trigonal CdS4Se4Zn7 (P3m1, No. 156); PBEsol; stiffness matrix element C13 42.20 GPa; stiffness matrix element C33 129.2 GPa; stiffness matrix element C44 23.74 GPa; Poisson's ratio νH in the Hill approximation 0.318; isotropic aggregate VP 4.642 km/s; transverse wave speed cT in a polycrystalline solid 2.400 km/s
rhombohedral As2Ga3InN2 (R3m, No. 160); PBEsol+D3(BJ) (remark: doubtful: it includes the strain energy of another functional's geometry); heat of formation 0.03 eV per atom
CuPt-ordered InAlP2 (R3m), -2% biaxial strain in the (0001) plane; SCAN+rVV10; energy difference ΔE with respect to the unstrained lattice 10.35 meV atom⁻¹; average of the two in-plane principal stresses (tension taken as positive) -3.548 GPa
rhombohedral NOY2 (R-3m, No. 166); PBEsol; stiffness matrix element C13 100.8 GPa; stiffness matrix element C33 285.4 GPa; stiffness matrix element C44 121.9 GPa; direction-averaged Drude plasma frequency 5.944 eV; basal-plane Drude plasma energy ħω_p 6.095 eV; ωp ∥ c 5.632 eV
monoclinic Ir2SSe5Zr (Cm, No. 8); rVV10; heat of formation -0.61 eV per atom
rhombohedral Au3S3TaTe (R3m, No. 160); r²SCAN; frequency of the lowest Γ-point optical mode (negative values denote imaginary frequencies) 16.71 cm-1
trigonal Bi2Sn2Te5 (P-3m1, No. 164); r2SCAN+rVV10; volume 33.6 Å³ per atom
cubic Ag3Pt (Pm-3m, No. 221), +3% axial strain in the [111] direction; HSEsol; volume 16.4 Å³ per atom
rhombohedral S3Sc2 (R-3, No. 148), under an applied pressure of 1.5 GPa; DD-RSH-CAM; calculated electronic band gap 2.78 eV; vs expt.: S3Sc2 (Fddd) at ambient pressure: band gap = 2.8 eV
rh-In2O3, (11-20) biaxial strain, ε = +1.5%; PBEsol; energy difference ΔE with respect to the unstrained lattice 4.066 meV atom⁻¹; average of the two in-plane principal stresses (tension taken as positive) 3.342 GPa
cubic AlMn (Pm-3m, No. 221), (111) biaxial strain, ε = +2%; PBEsol; calculated electronic band gap 0.00 eV
nine-layer rhombohedral BaO3Ru; SOGGA11; volume 14.4 Å³ per atom; vs expt.: volume = 13.78 Å³/atom (diffraction)
tetragonal AgAu2In (I4/mmm, No. 139); LDA; electronic DOS in a window of about ±0.2 eV centered on the Fermi energy 0.314 states/eV per atom; average Fermi velocity 11.97 10⁵ m/s
Ba2CuNiO4 (C2/m), -3% biaxial strain in the (001) plane, other dimensions held; r2SCAN+rVV10; magnetization M 0.12 μB per atom
Sr2YAgS4 (P2/m), on the lattice of Sr2YAgSe4; DD-RSH-CAM; calculated electronic band gap 2.88 eV
1T-Te2Zr; r2SCAN+rVV10; electronic DOS in a window of about ±0.2 eV centered on the Fermi energy 0.223 states/eV per atom; average Fermi velocity 3.987 10⁵ m/s